First-principles data

Cr4CN3 [Cmmm] was studied in GGA-PBEsol (remark: not the ground state), where its atomic volume equals 8.3 A^3/atom.

Within PET-MAD-S 1.6 (machine-learned potential), D019 trititanium aluminide is found to have a formation energy per atom of -0.32 eV per atom. When Ti3Al (P63/mmc) is measured, the formation enthalpy is -96 kJ/mol, or -0.25 eV/atom.

Within r²SCAN, Ge1 Nb1 Si3 W1 [Cm] is found to have a cell parameter a of 8.686 Å, a lattice constant b of 3.270 Å, a cell length c of 6.555 Å, a theoretical density of 8.337 g cm⁻³, an average nearest-neighbor distance of 2.640 Å and a β angle of the conventional unit cell of 111.9 °.

C1 Hf3 N2 Si1 Zr1 [P1] (2 + 2 superlattice) was studied in GGA-PBEsol, where its mean separation ⟨d⟩ between silicon and its 6 closest neighbors equals 2.632 Å.

Ba1 Hf1 O6 Sn1 Sr1 [R-3m] (2 + 2 superlattice) was studied in r²SCAN, where its effective mass of electrons equals 0.40 mₑ.

Within GGA-PBEsol, As1 Ga4 N2 P1 [Pm] (1 + 1 superlattice) is found to have a density of states within about 0.4 eV of the Fermi energy of 0.072 states/eV per atom.

Within GGA-PBEsol, CaAlIn [P-4m2] (2 + 2 superlattice) is found to have an atomic volume of 23.5 A^3/atom.

A sheet of WS2 was studied in optB88-vdW, where its theoretical VBM–CBM gap equals 1.82 eV.

Within SevenNet-0 (machine-learned potential), Zr4S4SeTe3 [Cm] is found to have a θD from the mean sound velocity of 170.5 K.

S2 Se2 Sn1 Zr1 [P2/m] (4 + 4 superlattice) was studied in PBE+D3(BJ), where its mean separation ⟨d⟩ between sulfur and its 3 closest neighbors equals 2.594 Å and its mean separation ⟨d⟩ between selenium and its 3 closest neighbors equals 2.705 Å.

A 2D form of Ga1 In1 S2 was studied in PBE+D3 (remark: doubtful), where its valence band maximum below the vacuum level equals 6.53 eV.

C2 Nb1 Ta1 [P-6m2] was studied in GGA-PBE, where its atomic volume equals 11.6 A^3/atom.

Within rev-vdW-DF2, a 2D form of Bi2 Ge1 Te4 (two layers, parallel, Te over a deeper Te) is found to have a valence band maximum below the vacuum level of 5.03 eV.

Fe1 Ge2 Mn1 Ni2 [P-3m1] (1 + 1 superlattice) was studied in GGA-PBE, where its density of states within about 0.4 eV of the Fermi energy equals 0.775 states/eV per atom, its near-EF spin polarization equals -33.28 % and its largest single-site spin moment (m_max) equals 2.981 μB.

Within PBE+D3(BJ), Mo1 Se4 W1 [P-6m2] is found to have an atomic volume of 19.7 A^3/atom.

Within r²SCAN+D3(BJ), Ca1 Cd1 Cl2 H2 O2 [P3m1] (1 + 1 superlattice) is found to have an effective mass of electrons of 0.47 mₑ.

Within GGA-PBE, As4 Cd1 Ge2 Mg1 [P222_1] (2 + 2 superlattice) is found to have an atomic volume of 25.9 A^3/atom.

As1 Ga3 P2 [Cm] was studied in PBEsol+D3, where its formation energy per atom equals -0.35 eV per atom.

Within HSEsol, a sheet of SnS2 is found to have a valence band maximum below the vacuum level of 7.38 eV.

Fe2TeSeS2 [Pm] (1 + 1 superlattice) was studied in GGA-PBEsol, where its formation energy per atom equals -0.44 eV per atom.

A 2D form of Ga1 S3 Sc1 was studied in PBE+D3(BJ), where its formation energy per atom equals -1.33 eV per atom.

Within r²SCAN, BaSrTi2O6 (BST 50/50) [Pmma] (2 + 2 superlattice) (remark: doubtful) is found to have a hole effective mass (harmonic mean over directions) of 1.190 mₑ.

Within vdW-DF-cx, Cl8 Hf1 Zr1 [P-1] (2 + 2 superlattice) is found to have an atomic volume of 27.1 A^3/atom.

bcc elemental chromium was studied in PET-MAD-S 1.6 (machine-learned potential), where its atomic volume equals 11.4 A^3/atom. When it is measured, the volume is 11.99 Å³/atom (diffraction).